First-principles data

ZrNbO4 (space group P-4m2) by PBEsol → density of states within about 0.2 eV of the Fermi level 0.634 states/eV per atom
CdSn3O4 (space group P4mm) by r2SCAN+rVV10 → hole mass (harmonic mean over directions) 0.847 m_e
In2GaP2As (space group Imm2) by PBE → calculated band gap 0.17 eV
ordered Sn0.1Ge0.9 (space group R3m) by GFN1-xTB (tight binding) → volume 25.1 Å³ per atom
cubic perovskite LaCoO3, under 5 GPa pressure by r2SCAN+rVV10 → calculated band gap 0.00 eV [experimental value: LaCoO3 (perovskite, R-3c) at ambient pressure: band gap = 0.5 eV (low-spin state, t2g to eg gap)]
Pb2TiSnO6 (space group Fm-3m), uniaxial [110] strain of -1% by PBE → volume 13.2 Å³ per atom
ordered Ge0.4Si0.6 (space group R3m) by PBEsol → calculated smallest direct gap 0.851 eV
ordered GaP0.75Sb0.25 (space group Amm2) by GFN1-xTB (tight binding) → lowest optical phonon at the zone centre (negative if imaginary) 36.98 cm⁻¹
InAl3C3 (space group P-6m2), uniaxial [0001] strain of +1% by PET-MAD-S 1.6 (machine-learned potential) → volume 13.8 Å³ per atom
Ba2ZrTiO6 (space group Fm-3m), -1.6% (110) biaxial strain by PBEsol → lowest optical phonon at the zone centre (negative if imaginary) 87.64 cm⁻¹, mean electronic relative permittivity 5.677, long-wavelength refractive index (mean over directions) 2.383
α-Ti (space group P63/mmc), shear strain of +3.6% between the [0001] and [1-100] directions by PBEsol → lowest optical phonon at the zone centre (negative if imaginary) 125.8 cm⁻¹
W2Fe4ZnSn (space group R-3m), ferromagnetic (10-10) sheets with alternating magnetization by r²SCAN → net moment 0.00 μB per atom
Ag4AsCl (space group R-3m) by PET-MAD-S 1.6 (machine-learned potential) → lowest optical phonon at the zone centre (negative if imaginary) -27.49 cm⁻¹
Ni3Fe (space group R-3m) by CHGNet 0.3.0 (machine-learned potential) → volume 10.8 Å³ per atom [experimental value: Ni3Fe (Pm-3m): volume = 11.14 Å³/atom (diffraction)]
Li7TaS6 (space group R3) by HSE06@PBE → calculated band gap 2.33 eV
Ga4AlPAs4 (space group R3m) by optB88-vdW → calculated band gap 0.87 eV